DFT results

When V2WMoO8 (space group P-6m2) is calculated with rev-vdW-DF2, the computed band gap is 0.00 eV.
We ran revPBE+U on SnCdSTe (space group R3m) and found that its computed band gap is 0.00 eV.
We ran PBE+D3(BJ) on zinc-blende aluminum nitride (+1.6% biaxial strain parallel to (110), zero out-of-plane strain) and found that its computed band gap is 3.21 eV. Measurements on unstrained AlN (zincblende, F-43m) find a band gap of 5.34 eV.
We ran HSE06@PBE on Ge3Si3N8 (space group C2) (-2% biaxial strain in the (100) plane) and found that its computed band gap is 4.53 eV.
We ran GGA-PBE on monoclinic N6 Nb1 Ta5 (space group Cm) (biaxial ε∥ = +0.5%, (010) plane) and found that its computed band gap is 0.00 eV.
When rhombohedral perovskite potassium niobium oxide (biaxial ε∥ = +1.6%, (0001) plane) is calculated with GGA-PBEsol, the computed band gap is 2.54 eV.
When an atomically thin sheet of Ga1 In1 Te2 is calculated with revPBE, the computed band gap is 1.16 eV.
When half-Heusler zirconium nickel tin (biaxial ε∥ = +2%, (001) plane) is calculated with AM05, the computed band gap is 0.37 eV. In the lab, unstrained ZrNiSn (half-Heusler, F-43m) shows a band gap of 0.45 eV (single crystal, optical reflectivity with Kramers-Kronig analysis).
When tetragonal Cd1 Mg2 O4 Zn1 (space group P4mm) is calculated with PBE0@PBE, the computed band gap is 2.78 eV.
We ran GGA-PBE on cubic Ca1 Mg1 Sc4 Se8 (space group F-43m) and found that its computed band gap is 1.53 eV.
We ran optB88-vdW on Fe2PtPd (space group I4/mmm) and found that its computed band gap is 0.00 eV.
When trigonal Be2 Cd2 Hg1 Se5 (space group P3m1) is calculated with PBE+D3(BJ) (remark: doubtful: the gap is so narrow that the bands may be crossed or inverted), the computed band gap is 0.13 eV.
When ScInAlN3 (space group P3m1) is calculated with GGA-PBE, the computed band gap is 1.72 eV.
When hexagonal Al1 In1 O6 Sc2 (space group P-6m2) is calculated with GGA-PBEsol, the computed band gap is 2.48 eV.
We ran HSE06@PBE on willemite-II silicon nitride (at 15 GPa) and found that its computed band gap is 5.65 eV. When Si3N4 (amorphous) at ambient pressure is measured, the band gap is 5.0 eV (stoichiometric).
When FeCoNi (space group I4mm) (+2% biaxial strain in the (100) plane, other dimensions held) is calculated with GGA-PBE, the computed band gap is 0.00 eV.
We ran GGA-PBE on cubic calcium fluoride (space group Fm-3m) (+3% strain along [001], no Poisson relaxation) and found that its computed band gap is 7.15 eV. Measurements on unstrained CaF2 (Fm-3m) find a band gap of 12.0 eV (298 K).
When hexagonal Co1 Fe2 Pd1 (space group P-6m2) is calculated with PW91, the computed band gap is 0.00 eV.
We ran GGA-PBE on rhombohedral Li16 N8 O1 Sb2 (space group R-3) (at 3 GPa) and found that its computed band gap is 2.55 eV.
When α-cristobalite silicon dioxide (space group P4_12_12) (at 3 GPa) is calculated with GGA-PBEsol, the computed band gap is 5.71 eV. When SiO2 (amorphous, fused silica) at ambient pressure is measured, the band gap is 9.0 eV (298 K).
We ran GGA-PBE on orthorhombic Al3 In1 N6 Sc2 (space group Amm2) and found that its computed band gap is 1.59 eV.
We ran GGA-PBE on rhombohedral lead metastannate (space group R3m) and found that its computed band gap is 0.82 eV. As measured, PbSnO3 (Fd-3m) has a band gap of 2.8 eV (powder, UV-vis diffuse reflectance).
When orthorhombic As1 O5 Ta1 (space group Pnma) (applied [100]–[001] shear of +3.6%) is calculated with PW91, the computed band gap is 2.89 eV.
We ran PW91 on tetragonal Nb1 O4 Ti1 (space group P-4m2) (at 3 GPa) and found that its computed band gap is 0.00 eV.
When CuPt-ordered GaAlAs2 (-0.75% [0001] uniaxial strain) is calculated with HSE03, the computed band gap is 1.64 eV.
When SnSiO4 (space group Cmmm) (-1.5% biaxial strain in the (001) plane, other dimensions held) is calculated with WC, the computed band gap is 2.51 eV.
We ran GLLB-SC on alpha-gallium(III) oxide (+1% [0001] uniaxial strain) and found that its computed band gap is 4.84 eV. Experiment gives unstrained Ga2O3 (α, corundum, R-3c) a band gap of 5.1 eV.
When monoclinic H4 K1 N2 Na1 (space group Pm) (at 3 GPa) is calculated with GW (G0W0 from PBEsol), the computed band gap is 4.50 eV.
When orthorhombic H4 Mg1 Sr1 (space group Cmc2_1) is calculated with r2SCAN+D4, the computed band gap is 3.20 eV.
We ran TPSS on tetragonal Br1 Hg1 I1 (space group P-4m2) and found that its computed band gap is 1.04 eV. In experiments on Br1 Hg1 I1 (alloy, Cmc21), the band gap is 2.7 eV (approximate absorption edge from UV-vis diffuse reflectance).
When orthorhombic As1 Ga1 In1 Sb1 (space group Pmm2) (biaxial ε∥ = -0.75%, (010) plane) is calculated with LDA, the computed band gap is 0.00 eV.
When tetragonal Ge1 Pt1 Ru1 Si1 (space group P4mm) is calculated with GGA-PBE, the computed band gap is 0.00 eV.